Formula, Space group, Case, Method, Result, measured
ZrNbC2, P4/mmm, -, vdW-DF, C13 102.7 GPa; C33 545.0 GPa; C44 164.4 GPa; Poisson's ratio (Voigt–Reuss–Hill average) 0.203; longitudinal wave speed cL in a polycrystal 8.363 km/s; polycrystalline transverse sound velocity 5.106 km/s, -
face-centered cubic rhodium, -, -, PBE+rVV10L, atomic volume 13.9 Å³/atom, volume = 13.75 Å³/atom (diffraction)
Tl3Mg, "P6_3/mmc, no. 194", -3% uniaxial strain along [11-20], DFT (LDA), c 5.403 Å; ρ_calc 10.52 g/cm³; mean nearest-neighbor separation 3.201 Å; minimum first-shell coordination distance d_min of Mg 3.203 Å; distance from Mg to its farthest first-shell neighbor 3.328 Å; mean lateral strain ε_lat 1.420 %, -
WTe2, -, sheet, DFT (PBEsol), conduction band minimum below the vacuum level 2.94 eV, -